LaScGa₆ (P4/mmm) by r²SCAN -> volume per atom 19.5 A^3/atom
Rb₂Pb₂Te₂Se (C2/m) by r2SCAN+rVV10 -> volume per atom 42.0 A^3/atom
Tl₃MnIn₃Cl₈ (R3̄m) by r2SCAN+U+rVV10 -> volume per atom 32.7 A^3/atom
MgPdPtIn (F4̄3m) by r²SCAN -> volume per atom 16.6 A^3/atom
La₄CuZn (P4/mmm) by r²SCAN -> volume per atom 29.6 A^3/atom
NaTaO3 (Cmcm) by r²SCAN -> volume per atom 11.8 A^3/atom; vs experiment: NaTaO3 (Pnma): volume = 11.74 Å³/atom (diffraction)
La2Co12As7 (P-6) by r²SCAN -> volume per atom 14.0 A^3/atom
Cs2NaInBr4 (P2/m) by r2SCAN+rVV10 -> volume per atom 38.1 A^3/atom
HfZrTi₂N₄ (P2/m) by r²SCAN -> volume per atom 10.7 A^3/atom
Ca₂Rh₂O₇ (Fd3̄m) by r²SCAN -> volume per atom 12.0 A^3/atom
SrCrO₃ (P2₁/m) by r2SCAN+U -> volume per atom 11.5 A^3/atom
Y7P3 (P63mc) by r2SCAN+rVV10 -> volume per atom 25.2 A^3/atom
Rh₃CuAl₂ (P4/mmm) by r²SCAN -> volume per atom 13.0 A^3/atom
Ba₃ZnSi₃ (Imm2) by r²SCAN -> volume per atom 29.7 A^3/atom
RbTl2AsBr6 (R-3) by r2SCAN+rVV10 -> volume per atom 35.7 A^3/atom
Pt7Sn3 (C2/m) by r²SCAN -> volume per atom 16.9 A^3/atom
CaAg₂AlF₈ (P2/m) by r²SCAN -> volume per atom 14.0 A^3/atom
Cs2Hg3Cl8 (C2/m) by r2SCAN+rVV10 -> volume per atom 33.7 A^3/atom
ScMnP (P-62m) by r²SCAN -> volume per atom 15.4 A^3/atom
AlVO₄ (P2/c) by r²SCAN -> volume per atom 9.1 A^3/atom
HfZrZnN (Cmcm) by r²SCAN -> volume per atom 15.3 A^3/atom
SrLaPSe (R3m) by r2SCAN+rVV10 -> volume per atom 29.2 A^3/atom
Hf2FePd (P4/mmm) by r²SCAN -> volume per atom 17.0 A^3/atom
Nb₆SnTe (Pm3̄) by r²SCAN -> volume per atom 18.4 A^3/atom
PrPd₂Si₂ (I4/mmm) by r²SCAN -> volume per atom 17.9 A^3/atom
Ag3ReCl2F6 (C2/m) by r²SCAN -> volume per atom 17.7 A^3/atom
Sr₄CaCr₂O₆S₂ (P4̄m2) by r²SCAN -> volume per atom 16.7 A^3/atom
Mn (I4/mmm) by r²SCAN -> volume per atom 14.9 A^3/atom; vs experiment: Mn (I-43m): volume = 12.21 Å³/atom (298 K, diffraction)
TiTaC (P3m1) by r²SCAN -> volume per atom 13.4 A^3/atom
Ce₃O₄Te (P4/mmm) by r2SCAN+U -> volume per atom 18.4 A^3/atom
SrIn4Se7 (Pmn21) by r2SCAN+rVV10 -> volume per atom 30.4 A^3/atom
PdCu₆Au (P6̄m2) by r²SCAN -> volume per atom 12.7 A^3/atom